V2Se5 in Pbam, at p = 10 GPa by DFT (PBEsol) => volume 19.0 Å³ per atom
CoAu2Ag in C2/m, +0.8% uniaxial strain along [100] by PET-OMat-S (machine-learned potential) => volume 16.5 Å³ per atom
MgY2GeO6 in P4/mmm by DFT (PBEsol) => volume 10.7 Å³ per atom
Pd2Ni3 in C2/m, no spin by DFT (r2SCAN) => volume 12.3 Å³ per atom
lanthanum lutetium oxide in P2_1/m by DFT (PBE) => volume 14.6 Å³ per atom
CoRuSi2 in P4mm, at p = 6 GPa by DFT (PBE) => volume 12.0 Å³ per atom
InGaO3 in Cm, ε_[010] = -2.4%, uniaxial by DFT (PBE) => volume 12.5 Å³ per atom [lab value: unstrained InGaO3 (P63/mmc): volume 11.42 Å³/atom (diffraction)]
Ga4P2AsSb in Amm2, +1.5% uniaxial strain along [100] by DFT (PBE) => volume 23.9 Å³ per atom
ordered Mg0.4Zn0.6O in R3m, +2.4% (0001) biaxial strain by PET-OMat-S (machine-learned potential) => volume 12.7 Å³ per atom
yttrium orthoaluminate in R-3c, +1.5% (0001) biaxial strain by DFT (r2SCAN) => volume 10.3 Å³ per atom [lab value: unstrained YAlO3 (P63/mmc): volume 12.34 Å³/atom (diffraction)]
HfN in P63/mmc, +0.8% uniaxial strain along [0001] by DFT (PBE) => volume 11.7 Å³ per atom [lab value: unstrained HfN (Fm-3m): volume 11.53 Å³/atom (diffraction)]
ZrSiC2 in Pm by DFT (PBE) => volume 12.7 Å³ per atom
Pb7GeO8 in Cm, +1% (001) biaxial strain by rev-vdW-DF2 => volume 18.8 Å³ per atom
Ca2TiSiO6 in Fm-3m, +1.5% biaxial strain in the (001) plane by PET-OMat-S (machine-learned potential) => volume 10.7 Å³ per atom [lab value: unstrained Ca2TiSiO6 (Fm-3m): volume 10.17 Å³/atom (diffraction)]
GaB3N2As2 in Pmm2, at p = 2 GPa by rVV10 => volume 13.9 Å³ per atom
ordered Ge0.375Si0.625 in Cm by DFT (r2SCAN) => volume 21.0 Å³ per atom
B3 zirconium carbide by DFT (PBE) => volume 16.5 Å³ per atom [lab value: ZrC (Fm-3m): volume 12.98 Å³/atom (298 K, diffraction)]
dysprosium oxychloride in Cmme by DFT (PBE) => volume 17.3 Å³ per atom
EuPtCl4 in Pbcn by PBE+U => volume 25.9 Å³ per atom
TaW4 in C2/m by DFT (PBEsol) => volume 16.0 Å³ per atom
Sr7CaTi8O24 in Pm-3m, +1% (111) biaxial strain by rigid-ion Morse (force field) => volume 12.2 Å³ per atom
HgZn2S2Se in Imm2 by DFT (PBEsol) => volume 22.2 Å³ per atom
WTi2VS8 in Cmm2 by DFT (r2SCAN) => volume 18.8 Å³ per atom
Cu2InAlO4 in P2/m, -2.4% (001) biaxial strain by DFT (PBE) => volume 11.8 Å³ per atom